[PET-OMat-S (machine-learned potential)] rock-salt PbSe: V/N = 30.0 A^3/atom; vs experiment: volume 28.67 Å³/atom (298 K, diffraction)